Computed values

Within PBE, SrTiO3 (space group P4mm) is found to have an average volume per atom of 12.3 Å³ per atom. Experimentally, SrTiO3 (Pm-3m) has a volume of 11.91 Å³/atom (diffraction). Within r2SCAN, cubic ZrO2 (space group Fm-3m) (remark: doubtful) is found to have an average volume per atom of 11.0 Å³ per atom. In the lab, ZrO2 (Fm-3m) shows a volume of 10.99 Å³/atom (diffraction). CuZnO2 (space group P3m1, No. 156) was studied in PBEsol, where its average volume per atom equals 11.5 Å³ per atom. ScAlN2 (space group P-6m2, No. 187) was studied in LDA, where its average volume per atom equals 11.4 Å³ per atom. In7P5As2 (space group C2, No. 5) (C2-ordered, unlike-pair fraction 43%) was studied in PET-OMAD-S (machine-learned potential), where its average volume per atom equals 26.2 Å³ per atom. Within PBE+U, K2FeAs2O7 (space group P-42_1m, No. 113) is found to have an average volume per atom of 17.6 Å³ per atom. Al4PAs2Sb (space group P3m1, No. 156) was studied in r2SCAN, where its average volume per atom equals 23.8 Å³ per atom. Within PBE+D3(BJ), Mo2Re2S7Se (space group P3m1, No. 156) ((0001) biaxial strain, ε = +1.5%) is found to have an average volume per atom of 17.6 Å³ per atom. Ge3SSe2 (space group Immm, No. 71) was studied in r2SCAN, where its average volume per atom equals 21.3 Å³ per atom. TaMoN2 (space group P-6m2, No. 187) was studied in PBEsol, where its average volume per atom equals 10.3 Å³ per atom. Within SCAN, B2 CaPd is found to have an average volume per atom of 21.4 Å³ per atom. Within PET-OMat-S (machine-learned potential), ZrTi7Si8 (space group Amm2, No. 38) is found to have an average volume per atom of 15.3 Å³ per atom. Within PBEsol, SrCaRu2O6 (space group I-42m, No. 121) ((001) biaxial strain, ε = -0.8%) is found to have an average volume per atom of 11.4 Å³ per atom. Within MACE-MPA-0 (machine-learned potential), Zr2TiNbC2Si2 (space group Pmm2, No. 25) ((010) biaxial strain, ε = -0.8%) is found to have an average volume per atom of 15.1 Å³ per atom. Pb5S2Se3 (space group C2/m, No. 12) was studied in r2SCAN, where its average volume per atom equals 28.3 Å³ per atom. Within PBEsol, KMgBi (space group P4/nmm, No. 129) is found to have an average volume per atom of 33.0 Å³ per atom.